Simulation summary

Task: estimate the hybrid DFT (HSE06) result for ZnLiKO2 (C2/m).
Answer: calculated min. direct gap 3.96 eV

Task: estimate the hybrid DFT (HSE06) result for ZrCaGeO5 (P-1).
Answer: calculated min. direct gap 5.64 eV and calculated band gap in the presence of spin-orbit coupling 5.63 eV

Task: estimate the hybrid DFT (HSE06) result for Zn2AlO2N (Cmc21).
Answer: calculated min. direct gap 3.28 eV, crystallographic density D_x 4.97 g/cm3 and energy relative to the most stable decomposition products 29 meV atom⁻¹

Q: What does hybrid DFT (HSE06) give for Ti2Pr2O5S2 (I4/mmm) (remark: 4f levels left out)?
A: The calculated min. direct gap is 2.05 eV and the calculated band gap in the presence of spin-orbit coupling is 1.97 eV.

Task: estimate the hybrid DFT (HSE06) result for Ba2GeN (P21/c).
Answer: calculated min. direct gap 0.68 eV and calculated band gap in the presence of spin-orbit coupling 0.59 eV

Task: estimate the DFT (r2SCAN) result for Bi4Sr3Li2O12 (P1) (treated as non-magnetic).
Answer: calculated min. direct gap 1.43 eV

Experimentally, La4Ti3O12 (R-3) has a band gap of 3.9 eV (powder, diffuse reflectance).
Q: What does HSEsol give for La4Ti3O12 (R-3)?
A: The calculated min. direct gap is 4.60 eV, the calculated band gap in the presence of spin-orbit coupling is 4.57 eV, the crystallographic density D_x is 6.54 g/cm3 and the energy relative to the most stable decomposition products is 8 meV atom⁻¹.

Task: estimate the hybrid DFT (HSE06) result for AuSi7O16 (C2).
Answer: calculated min. direct gap 1.08 eV

Q: What does hybrid DFT (HSE06) give for Ga2CuAgTe2Se2 (C2)?
A: The calculated min. direct gap is 1.19 eV.

In experiments on RbI (Fm-3m), the optical gap is 5.7 eV (lowest absorption peak) and the band gap is 6.1 eV (rocksalt).
Task: estimate the hybrid DFT (HSE06) result for rock-salt RbI.
Answer: calculated min. direct gap 4.91 eV and calculated band gap in the presence of spin-orbit coupling 4.57 eV

Q: What does hybrid DFT (HSE06) give for PrTeI (Pmmn) (remark: 4f levels left out)?
A: The calculated min. direct gap is 2.42 eV and the calculated band gap in the presence of spin-orbit coupling is 2.13 eV.

Task: estimate the HSEsol result for SrS3 (Aea2).
Answer: calculated min. direct gap 1.96 eV, calculated band gap in the presence of spin-orbit coupling 1.96 eV, crystallographic density D_x 3.15 g/cm3 and energy relative to the most stable decomposition products 22 meV atom⁻¹

Task: estimate the hybrid DFT (HSE06) result for CdLi4O3 (R-3m).
Answer: calculated min. direct gap 4.22 eV and calculated band gap in the presence of spin-orbit coupling 4.13 eV

Measurements on TiS3 (P21/m) find a band gap of 0.9 eV (77 K, photocurrent spectroscopy).
Q: What does hybrid DFT (HSE06) give for TiS3 (P21/m)?
A: The calculated min. direct gap is 1.12 eV.

Task: estimate the DFT (PBEsol) result for cubic spinel Ga2ZnO4.
Answer: calculated min. direct gap 2.69 eV

Task: estimate the hybrid DFT (HSE06) result for Zn3As2O8 (P21/c).
Answer: calculated min. direct gap 4.57 eV and calculated band gap in the presence of spin-orbit coupling 4.40 eV

Q: What does hybrid DFT (HSE06) give for Pb2CsI5 (I4/mcm)?
A: The calculated min. direct gap is 2.73 eV.

Task: estimate the hybrid DFT (HSE06) result for Ta8MnLi7O24 (C2/m).
Answer: calculated min. direct gap 0.68 eV

Task: estimate the hybrid DFT (HSE06) result for MgHgZn2Se4 (I-4).
Answer: calculated min. direct gap 1.92 eV

Q: What does hybrid DFT (HSE06) give for BaCu2O2 (I41/amd)?
A: The calculated min. direct gap is 2.61 eV and the calculated band gap in the presence of spin-orbit coupling is 2.57 eV.

In the lab, ZnNa2Se2 (Ibam) shows a band gap of 2.9 eV (powder, diffuse reflectance).
Task: estimate the hybrid DFT (HSE06) result for ZnNa2Se2 (Ibam).
Answer: calculated min. direct gap 2.88 eV

Q: What does hybrid DFT (HSE06) give for BiMg3Sb (P3m1)?
A: The calculated min. direct gap is 1.03 eV and the calculated band gap in the presence of spin-orbit coupling is 0.00 eV.

Task: estimate the hybrid DFT (HSE06) result for Na2MnSe2 (Ibam).
Answer: calculated min. direct gap 3.08 eV and calculated band gap in the presence of spin-orbit coupling 2.90 eV

In experiments on SnHgTl2Se4 (I-42m), the band gap is 1.26 eV.
Task: estimate the hybrid DFT (HSE06) result for SnHgTl2Se4 (I-42m).
Answer: calculated min. direct gap 1.26 eV and calculated band gap in the presence of spin-orbit coupling 1.05 eV